Measurements on Mn2V2O7 (C2/m) find a = 6.71, b = 8.726, c = 4.97 Å (on the paper's own axes) and a density of 3.79 g/cm³ (thortveitite type, pycnometry). At the DFT-PBE level, β-Mn2V2O7 (C2/m) (remark: not the ground state) shows a unit cell dimension a of 6.440 angstrom, a b of 8.740 angstrom, a length of lattice vector c of 5.051 angstrom, a volumetric mass density of 3.874 g/cm³, a mean nearest-neighbor separation of 1.803 angstrom and a conventional unit-cell parameter β of 102.6 °.